First-principles data

Crystal, Space group, System, Theory, Remark, Result, measured
B1 zinc sulphide, -, -, sX-LDA, -, computed lowest direct band-gap energy E_dir 3.158 eV, "ZnS (zincblende, F-43m): band gap 3.54 eV (300 K, direct)"
Lu2AlNbO7, Cm, "+1.6% biaxial strain in the (001) plane, other dimensions held", LAK, -, hole effective mass (harmonic mean over directions) 3.573 m_e; elastic strain energy 6.451 meV atom⁻¹; mean in-plane stress σ∥ (positive = tensile) 5.109 GPa, -
Mg2LaAs2, "P-3m1, no. 164", (0001) plane strained biaxially by +4.5%, DFT (r2SCAN), -, computed energy band gap 0.00 eV, -
C6H4F8N2O6, "P-1, no. 2", at a pressure of 0.5 GPa, r²SCAN+D3(BJ), -, volume 10.1 Å3/atom, "C6H4F8N2O6 (P-1) at ambient pressure: volume 11.69 Å³/atom (293 K, diffraction)"
Sc2TiC3, "P-3m1, no. 164", -, MACE-MPA-0 (machine-learned potential), -, lowest Γ-point phonon frequency excluding acoustic modes (imaginary reported as negative) 168.5 1/cm, -
ZnIn2GeO6, R3, "-2.4% uniaxial strain along [0001], other dimensions held", evGW0@r²SCAN, -, computed lowest direct band-gap energy E_dir 3.823 eV, -
lanthanum phosphide (LaP), "Pm-3m, no. 221", -, MS0, -, computed energy band gap 0.00 eV, -
NbPtCo2, Amm2, -, PET-OMat-S (machine-learned potential), -, formation energy per atom -0.33 eV atom⁻¹, -
Au2Ge3, "P63/mmc, no. 194", -, PET-OMAD-S (machine-learned potential), -, volume 19.6 Å3/atom, -
TaW6Co, "P4/mmm, no. 123", -, HSE12s, -, volume 15.7 Å3/atom, -
EuPd2Si2, P4/nmm, -, MACE-MPA-0 (machine-learned potential), -, formation energy per atom -0.79 eV atom⁻¹, -
CrHfCN, "P21/c, no. 14", -, DFT (PBEsol), doubtful: it relaxed to a cell whose proportions differ from the given one's by over 8%, computed energy band gap 0.00 eV, -
Ti2NiZn5, "I4/mmm, no. 139", (110) plane strained biaxially by +0.5%, r²SCAN+rVV10, -, volume 13.7 Å3/atom, -
CrAu3, "P63/mmc, no. 194", parallel spin alignment, optB86b-vdW, -, volume 16.9 Å3/atom, -
Ba2CuP2, "Cmc21, no. 36", -, PET-MAD-S 1.6 (machine-learned potential), -, lowest Γ-point phonon frequency excluding acoustic modes (imaginary reported as negative) 55.92 1/cm, -
Ni5PdSi3, Amm2, -, r²SCAN+rVV10, -, volume 11.3 Å3/atom, -